Calculated properties

crystal; symmetry; case; method; result; experimental value
ZnSiP2 (zinc silicon phosphide); Pna21, #33; -; DFT-r2SCAN; median energy of the optical transitions 4.836 eV; -
layered perovskite distrontium ruthenate; I4/mmm, #139; external pressure of 10 GPa; CHGNet 0.3.0 (machine-learned potential); volume 13.2 Å³/atom; Sr2RuO4 (I4/mmm) at ambient pressure: volume 13.55 Å³/atom (100 K, diffraction)